MgGa2S3Se (P1, No. 1) by PBEsol => low-frequency dielectric constant 8.8
K2CdSnS4 (I-4, No. 82), at 1 GPa by PBEsol => low-frequency dielectric constant 11.6
LiNbSe3 (R3c) by r²SCAN (remark: doubtful) => low-frequency dielectric constant 32.9
SrBiAsO6 (P312, No. 149) by SG4 => low-frequency dielectric constant 11.8
ScCuSe2 (P-421m) by GAM (remark: doubtful) => low-frequency dielectric constant 35.3
MgCd4Te5 (I-4, No. 82) by PBEsol (remark: doubtful) => low-frequency dielectric constant 10.8
YAl2N3 (Imm2, No. 44) by r²SCAN => low-frequency dielectric constant 11.0
FeSeS (Pmn21, No. 31) by SOGGA (remark: doubtful) => low-frequency dielectric constant 31.1
CdZn3Te4 (R3m), +1.5% uniaxial strain along [11-20] by PBEsol (remark: doubtful) => low-frequency dielectric constant 11.9
NaLiBaSnO4 (I-4) by r²SCAN => low-frequency dielectric constant 9.9
KScTe2 (P63/mmc, No. 194), on the lattice of RbScTe2 by PBEsol (remark: doubtful) => low-frequency dielectric constant 17.8
Ca2MgO3 (Immm), at 1.5 GPa by PBEsol => low-frequency dielectric constant 30.3
MgInAlTe4 (I-4), -1% uniaxial strain along [100] by PBEsol => low-frequency dielectric constant 11.2
MgZn4S5 (I-4, No. 82) by r²SCAN => low-frequency dielectric constant 8.1
CaBO3 (P1, No. 1) by PBEsol => low-frequency dielectric constant 7.9
RbHCl2 (I4/mcm, No. 140) by r2SCAN+D4 => low-frequency dielectric constant 7.5
wurtzite zinc sulfide by PBEsol => low-frequency dielectric constant 8.8; vs observed: ZnS (F-43m): static permittivity = 8.9 (300 K, oscillator fit to infrared reflectivity)
orthorhombic BeSiN2 (Pna21), +1.6% biaxial strain in the (001) plane, other dimensions held by PBEsol => low-frequency dielectric constant 9.1
I8BrCl3 (P1, No. 1) by r2SCAN+D3(BJ) (remark: doubtful: it relaxed to a cell whose proportions differ from the given one's by over 8%) => low-frequency dielectric constant 16.5
KPt2Se3 (R-3m, No. 166) by PBEsol (remark: doubtful) => low-frequency dielectric constant 12.8
SrPdF6 (Fm-3m, No. 225), +2% biaxial strain in the (001) plane by r²SCAN => low-frequency dielectric constant 4.6
Li3TaSe2Te2 (Cmm2, No. 35), +1.5% uniaxial strain along [010] by PBEsol => low-frequency dielectric constant 4.8
CaAuF5 (P-1), -0.5% biaxial strain in the (001) plane by r²SCAN => low-frequency dielectric constant 7.2
LuScTa2O8 (P2, No. 3) by PBEsol => low-frequency dielectric constant 21.8
ScCu2GaO4 (P-3m1, No. 164) by PBEsol => low-frequency dielectric constant 12.0
potassium selenide (Fdd2, No. 43) by r²SCAN => low-frequency dielectric constant 6.9
Ca2AlTaO6 (R-3, No. 148) by PBEsol => low-frequency dielectric constant 45.6; vs observed: Ca(Al0.5Ta0.5)O3 (alloy, perovskite, P21/c): static permittivity = 20 (ceramic, microwave frequency)
MgHgZn2S4 (P3m1, No. 156) by PBEsol (remark: doubtful) => low-frequency dielectric constant 10.4
K4Pb2S2TeSe (Pm, No. 6) by r²SCAN => low-frequency dielectric constant 9.3
Rb2InBiBr5Cl (P1) by PBEsol (remark: doubtful) => low-frequency dielectric constant 16.1
NaLi2AcP2 (P-3m1) by r²SCAN => low-frequency dielectric constant 22.1
Sr2Se3S3 (P1, No. 1) by PBEsol (remark: doubtful) => low-frequency dielectric constant 13.1